DFT-PBEsol predicts that MnS2 (Pa-3) (spins alternating (111) planes) has a net magnetization of 0.00 μB per atom. DFT (LDA) predicts that MnI2 (C2/m) (+1.2% uniaxial strain along [010]) has a net magnetization of 0.00 μB per atom. In experiments on CoS2 (Pa-3) at ambient pressure, the saturation moment per atom is 0.28 μB (bulk, printed per Co atom). DFT-HSE06 predicts that cattierite (CoS₂) (at 1.5 GPa) has a net magnetization of 0.33 μB per atom. DFT-r2SCAN predicts that rhombohedral SnV₂O₆ (R3m) has a net magnetization of 0.00 μB per atom. DFT-r2SCAN predicts that orthorhombic HfNiRbF₇ (Cmcm) has a net magnetization of 0.20 μB per atom. DFT-PBE gives lacunar spinel V₄GeS₈ a net magnetization of 0.31 μB per atom. When Pt3Mn (Pm-3m) is measured, the saturation moment per atom is 1.03 μB (Cu3Au type, 77 K). DFT-PBE gives L12 Pt₃Mn a net magnetization of 1.05 μB per atom. DFT-PBEsol gives RuIrNi2Al5 (Pmm2) a net magnetization of 0.10 μB per atom. DFT-PBE gives monoclinic FeRb₆Sb₃ (P2₁/m) a net magnetization of 0.30 μB per atom. DFT-PBEsol gives tetragonal Al₂CuMn (P4/mmm) a net magnetization of 0.55 μB per atom. optB88-vdW predicts that MnFeCo3Pd3 (Pmmm) (+3% shear strain between [100] and [001]) has a net magnetization of 1.36 μB per atom. PBE+U gives Mn3SbO4F3 (R3) a net magnetization of 0.00 μB per atom. WC predicts that cubic Mn₂PtRu (F4̄3m) (on the lattice of FePtMn2) (remark: doubtful) has a net magnetization of 1.09 μB per atom. RPBE predicts that CaMnO3 (I4/mcm) has a net magnetization of 0.00 μB per atom. PBE+rVV10L gives tetragonal RuTiCa₂O₆ (I4/m) (on the lattice of Sr2TiRuO6) a net magnetization of 0.20 μB per atom. rev-vdW-DF2 predicts that hexagonal CrWSb₂Cl₂ (P6̄m2) has a net magnetization of 0.67 μB per atom. DFT-PBEsol gives tetragonal Mn₃Cd₂MgTe₆ (P4/mmm) (at 1 GPa) a net magnetization of 1.15 μB per atom. DFT-PBEsol gives TmZrSb (I4/mmm) a net magnetization of 0.42 μB per atom. In the lab, Fe0.25Co0.25Ni0.25Pt0.25 (alloy, Fm-3m) shows a saturation moment per atom of 1.456 μB (50 K, isothermal magnetization curve). SCAN predicts that orthorhombic NiPtCoFe (Pmmm) has a net magnetization of 1.54 μB per atom. optB86b-vdW+U predicts that orthorhombic TaFePb₂O₆ (Pmm2) (remark: not the ground state) has a net magnetization of 0.50 μB per atom. SCAN predicts that orthorhombic Ti₂NbHfO₈ (Cmm2) has a net magnetization of 0.08 μB per atom. PBE+D3(BJ) gives hexagonal TiWS₂Te₂ (P6̄m2) a net magnetization of 0.06 μB per atom. DFT-PBE predicts that Ru2Co2Cu3Al7 (P4mm) (+0.8% biaxial strain in the (001) plane) has a net magnetization of 0.02 μB per atom. DFT-r2SCAN gives NdIr3B2 (P6/mmm) a net magnetization of 0.56 μB per atom. DFT-PBE predicts that Mn2AuSi (P4/mmm) has a net magnetization of 0.00 μB per atom. DFT-r2SCAN predicts that monoclinic CoFeP₂O₈ (P2₁/m) has a net magnetization of 0.08 μB per atom. PBE+D3(BJ) predicts that hexagonal VWS₄ (P6̄m2) (+0.5% uniaxial strain along [1-100]) has a net magnetization of 0.12 μB per atom. BLYP predicts that trigonal NiCoPd₂ (P3m1) (on the lattice of Fe2CoNi) has a net magnetization of 0.72 μB per atom. PBE+D3 predicts that tetragonal CeAsS (P4/nmm) has a net magnetization of 0.21 μB per atom. DFT-r2SCAN predicts that cubic PtMnP (F4̄3m) has a net magnetization of 1.35 μB per atom. AM05 predicts that CsCl-type AlCo (on the lattice of CoFe) has a net magnetization of 0.00 μB per atom. DFT (LDA) predicts that layered Li2MnO3 (C2/m) (+0.8% uniaxial strain along [010]) has a net magnetization of 0.00 μB per atom.